Simulation summary

r2SCAN gives B2 PdCu [Pm-3m] (at 10 GPa) a volume of 12.6 Å³/atom. When PdCu (Pm-3m) at ambient pressure is measured, the volume is 13.34 Å³/atom (diffraction). PET-MAD-S 1.6 (machine-learned potential) predicts that wurtzite TeZn (-3.6% biaxial strain in the (0001) plane) has a volume of 27.0 Å³/atom. In the lab, unstrained TeZn (P63mc) shows a volume of 27.59 Å³/atom (diffraction). PBEsol predicts that rock-salt OZn [Fm-3m] (at 3 GPa) has a volume of 9.6 Å³/atom. In experiments on OZn (P63mc) at ambient pressure, the volume is 11.90 Å³/atom (293 K, diffraction). r2SCAN gives SiC [P-6m2] a volume of 11.0 Å³/atom. In the lab, SiC (R3m) shows a volume of 10.33 Å³/atom (diffraction). PET-OMAD-S (machine-learned potential) predicts that Pb4Se3S [Pm-3m] has a volume of 27.8 Å³/atom. MS2 gives GaBP2 [P3m1] a volume of 15.9 Å³/atom. PET-OMAD-S (machine-learned potential) gives BLiO4Si [I-4] (+0.8% biaxial strain in the (001) plane) a volume of 9.6 Å³/atom. Experiment gives unstrained BLiO4Si (I-4) a volume of 9.29 Å³/atom (diffraction). PBEsol gives Pb2SSe [P3m1] a volume of 33.3 Å³/atom. PBEsol gives Be2C [Fm-3m] (-0.8% biaxial strain in the (001) plane) a volume of 6.6 Å³/atom. In experiments on unstrained Be2C (Fm-3m), the volume is 6.77 Å³/atom (diffraction). PBE predicts that L1₁-ordered CuPt has a volume of 13.9 Å³/atom. non-SCC DFTB (tight binding) gives beta-cristobalite O2Si [I-42d] a volume of 14.1 Å³/atom. In experiments on O2Si (P3121), the volume is 12.56 Å³/atom (diffraction). RPBE predicts that Ti2TaAl5 [P4/mmm] has a volume of 16.5 Å³/atom. PET-OMAD-S (machine-learned potential) predicts that TiNi2Sn [Fm-3m] (at 6 GPa) has a volume of 13.3 Å³/atom. As measured, TiNi2Sn (Fm-3m) at ambient pressure has a volume of 14.11 Å³/atom (diffraction). PET-OMAD-S (machine-learned potential) gives SSeZn2 [P3m1] a volume of 20.8 Å³/atom. LDA predicts that fluorite-type Al2Pt [Fm-3m] has a volume of 16.8 Å³/atom. In experiments on it, the volume is 17.20 Å³/atom (diffraction). PBE gives rock-salt CZr [Fm-3m] a volume of 13.0 Å³/atom. In experiments on it, the volume is 12.98 Å³/atom (298 K, diffraction). PBE gives C3Si2Ti [I-4m2] (+2% biaxial strain in the (001) plane) a volume of 11.7 Å³/atom. SevenNet-0 (machine-learned potential) gives F6SiTl2 [Fm-3m] a volume of 18.0 Å³/atom. LDA gives anatase-type O2Zr a volume of 13.7 Å³/atom. Experiment gives O2Zr (P21/c) a volume of 11.88 Å³/atom (diffraction). PET-OMat-S (machine-learned potential) predicts that Zn2STe [P-4m2] (+3.6% biaxial strain in the (001) plane) has a volume of 25.4 Å³/atom. PBEsol gives AgMo [P4/nmm] a volume of 16.2 Å³/atom. PBE gives C2Nb [P6/mmm] a volume of 9.2 Å³/atom. PET-OMAD-S (machine-learned potential) predicts that MoP [P-6m2] (at 6 GPa) has a volume of 13.7 Å³/atom. When MoP (P-6m2) at ambient pressure is measured, the volume is 14.35 Å³/atom (diffraction). WC gives O3-NaO2Sc [R-3m] a volume of 11.6 Å³/atom. In experiments on it, the volume is 11.77 Å³/atom (diffraction).